Simulation summary

Task: estimate the r²SCAN result for Li2Ni7 in P-31m, No. 162.
Answer: formation energy 0.04 eV/atom

Task: estimate the r²SCAN result for KCdAs in P4/nmm, No. 129.
Answer: calculated energy band gap 0.65 eV

Task: estimate the r²SCAN result for AlSiTe3 in P-31m, No. 162.
Answer: formation energy -0.34 eV/atom

Task: estimate the HSE result for RuBr3 in Pmmn.
Answer: calculated energy band gap 1.10 eV

Task: estimate the r²SCAN result for MgMnAu2 in Fm-3m, No. 225.
Answer: cell volume per atom 16.9 Å3/atom

Task: estimate the r²SCAN result for NaCo4S4 in I4/m, No. 87.
Answer: formation energy -0.49 eV/atom

Q: What does GGA-PBE give for La6Os6Cu2Br3 in P3m1, No. 156?
A: The formation energy is -0.60 eV/atom.

Q: What does r²SCAN give for Y12Ni5Cu2 in Imm2, No. 44?
A: The cell volume per atom is 23.9 Å3/atom.

Q: What does GGA-PBE give for LiCoPdF6 in P-31c, No. 163?
A: The total magnetic moment per atom is 0.22 μB/atom.

Q: What does GGA-PBE give for NbWNi2B2 in P21/m, No. 11?
A: The formation energy is -0.48 eV/atom.

Q: What does r²SCAN give for Sr2MnBi2 in P-6m2?
A: The maximum local moment m_max is 4.33 Bohr magnetons, the saturation magnetization is 0.00 T, the Fermi-level spin polarization magnitude is 0.0 % and the energy gain of the FM state over the most stable alternative spin configuration is -44 meV per magnetic atom.

Q: What does r2SCAN+U give for Li3MgNbO5 in P-1, No. 2?
A: The formation energy is -2.74 eV/atom.

Q: What does r2SCAN+rVV10 give for BaSrTaMoO6 in F-43m, No. 216?
A: The maximum local moment m_max is 1.45 Bohr magnetons, the saturation magnetization is 0.00 T and the energy gain of the FM state over the most stable alternative spin configuration is -151.8 meV per magnetic atom.

Q: What does GGA-PBE give for ScTiN2 in I41/amd, No. 141?
A: The total magnetic moment per atom is 0.00 μB/atom.

Q: What does HSEsol give for thallium gallium disulfide in I-4m2, No. 119?
A: The cell volume per atom is 22.5 Å3/atom.

Task: estimate the r2SCAN+U result for Li3Ni2In3O8 in C2, No. 5.
Answer: cell volume per atom 10.3 Å3/atom

Q: What does r²SCAN give for UNiC2 in Amm2, No. 38?
A: The maximum local moment m_max is 1.99 Bohr magnetons, the saturation magnetization is 0.00 T, the Fermi-level spin polarization magnitude is 0.0 % and the energy gain of the FM state over the most stable alternative spin configuration is -47 meV per magnetic atom.

Task: estimate the r2SCAN+rVV10 result for CsRbIn2I6 in Fm-3m.
Answer: ρ 4.58 g cm⁻³, ΔE vs. competing phases 43 meV/atom, crystal binding energy relative to isolated atoms 2.60 eV/atom and total density of states (TDOS) at EF 0.22 per eV per atom

Task: estimate the r2SCAN+U result for Ni5W2O12 in R-3, No. 148.
Answer: cell volume per atom 10.4 Å3/atom

Task: estimate the r²SCAN result for Sc2Ir5Si2B in P4/mbm, No. 127.
Answer: ρ 12.95 g cm⁻³, ΔE vs. competing phases 312 meV/atom, crystal binding energy relative to isolated atoms 6.59 eV/atom and total density of states (TDOS) at EF 0.21 per eV per atom

Task: estimate the GGA-PBE result for ScFeCo3B4 in Pmn21, No. 31.
Answer: calculated energy band gap 0.00 eV

Q: What does DD-r2SCANH with spin-orbit coupling give for Na2Li3AuS3 in Aem2, No. 39?
A: The calculated energy band gap is 3.81 eV.

Q: What does HSE give for strontium metatantalate in P4/mmm, No. 123?
A: The HSE06 band gap is 3.63 eV.
In the lab, SrTa2O6 (Pnma) shows a band gap of 4.4 eV (powder, diffuse-reflection absorption spectroscopy).

Task: estimate the r²SCAN result for RbSnF3 in P31c, No. 159.
Answer: total magnetic moment per atom 0.00 μB/atom